Calculated properties

| Compound | Space group | Case | Functional | Remark | Result | experiment |
|---|---|---|---|---|---|---|
| Sr3BiBr3 | Pm-3m | - | DFT (r2SCAN) | - | volume 39 Å³ per atom | - |
| RbAgHfF6 | P312 | - | DFT (LDA) | - | volume 18 Å³ per atom | - |
| GaAl7N4Sb4 | R3m | - | optB88-vdW | - | density of states within about 0.4 eV of the Fermi level 0.289 states/eV per atom | - |
| SrAu2MgSn | I-4m2 | keeping the SrAu2ZnSn lattice | DFT-PBEsol | - | resistivity times mean free path, ρλ (along c) 14.81 10⁻¹⁶ Ω m² | - |
| AgCu2GaS4 | I-42m | - | DFT-PBEsol | without LO-TO splitting | highest zone-center phonon 354 cm⁻¹ | - |
| Ba3Sc4O9 | R-3 | - | r2SCAN+D3(BJ) | - | long-wavelength refractive index (mean over directions) 2.081; birefringence (extraordinary less ordinary index) 0.058 | - |
| W2V2Ge3Si5 | P4mm | - | SevenNet-l3i5 (machine-learned potential) | - | formation energy -0.2 eV per atom | - |
| RbScPH | P6_3mc | - | DFT-PBEsol | - | elastic constant C13 20.80 GPa; elastic constant C33 40.92 GPa; elastic constant C44 15.19 GPa; Poisson's ratio (Hill average) 0.324; longitudinal speed of sound in a polycrystal 4.236 km/s; transverse speed of sound in a polycrystal 2.160 km/s | - |
| CoWP2 | P6_3/mmc | - | SOGGA | - | volume 13 Å³ per atom | - |
| silver aluminum ditelluride (AgAlTe2) | P3m1 | - | DFT-PBEsol | - | formation energy -0.2 eV per atom | - |
| VGeSb | I4mm | - | hybrid DFT (HSE06) | without LO-TO splitting | highest zone-center phonon 253 cm⁻¹ | - |
| Sr4SSe3 | R-3m | - | SevenNet-l3i5 (machine-learned potential) | - | formation energy -2.1 eV per atom | - |
| Au2Ge2BiSb | Pm | -1% axial strain in the [001] direction | hybrid DFT (HSE06) | doubtful: it relaxed to a cell whose proportions differ from the given one's by over 8% | volume 23 Å³ per atom | - |
| Zr2Ga | P6_3/mmc | - | vdW-DF-C09 | - | formation energy -0.5 eV per atom | Zr2Ga (I4/mcm): formation enthalpy -160 kJ/mol (give or take 0.022, by direct synthesis calorimetry) |
| ScGeTe3 | P-31m | - | DFT (LDA) | - | volume 29 Å³ per atom | - |
| CuPdSn8 | C222 | - | SevenNet-l3i5 (machine-learned potential) | - | shear modulus (Hill average) 8.44 GPa; Young's modulus (Hill average) 23.99 GPa; Poisson's ratio (Hill average) 0.421; longitudinal speed of sound in a polycrystal 2.864 km/s; transverse speed of sound in a polycrystal 1.060 km/s; elastic Debye temperature 122.9 K | - |
| W3Mo5 | C2 | - | EAM (force field) | - | volume 16 Å³ per atom | - |
| LaCuSi | P63/mmc | -4.5% uniaxial strain along [11-20], other dimensions held | DFT-PBEsol | - | density of states within about 0.2 eV of the Fermi level 0.673 states/eV per atom; energy relative to the unstrained cell 22.89 meV/atom; uniaxial stress, positive in tension -7.542 GPa | - |
| SnPb3S3Se | Cm | - | DFT (r2SCAN) | doubtful | hole mass (harmonic mean over directions) 0.131 m_e | - |
| Cs2LiInCl6 | Fm-3m | - | MS2 | - | computed smallest direct gap 3.489 eV | - |
| MgNaAgSnS4 | I-4 | +2.4% axial strain in the [001] direction | DFT-PBEsol | - | volume 25 Å³ per atom | - |
| Na2LiTaS4 | P-42m | +2% uniaxial strain along [100] | DFT (LDA) | - | volume 34 Å³ per atom | - |
| ScYAl2N4 | P2/m | - | DFT-PBEsol | - | bulk modulus 214 GPa | - |
| Ga4AlN5 | Imm2 | - | DFT-PBEsol | - | formation energy -0.8 eV per atom | - |
| TaCu3 | Fm-3m | - | HISS | - | computed band gap 0.0 eV | - |
| Zr3TiO | Pm-3m | - | DFT (r2SCAN) | - | volume 18 Å³ per atom | - |
| dicobalt silicide (Co2Si) | Fm-3m | keeping the Ir2Si lattice | DFT (LDA) | without LO-TO splitting | highest zone-center phonon 293 cm⁻¹ | - |
| HgCdSSe | R3m | - | mBJ | - | electron effective mass 0.13 electron masses | - |
| Ba2ZrSnO6 | Fm-3m | - | DD-PBE0 | - | computed smallest direct gap 6.500 eV | BaZr0.5Sn0.5O3 (alloy, Pm-3m): band gap 4.2 eV (UV-vis diffuse reflectance at room temperature) |
| HgP2 | Pna2_1 | - | DFT (LDA) | - | formation energy 0.0 eV per atom | - |
| Mg3ZnO4 | Pmmm | -3% axial strain along [010] at fixed cross-section | hybrid DFT (HSE06) | - | computed band gap 5.0 eV | - |
| V3Nb3Ir2 | R32 | - | DFT (LDA) | - | density of states within about 0.2 eV of the Fermi level 0.759 states/eV per atom | - |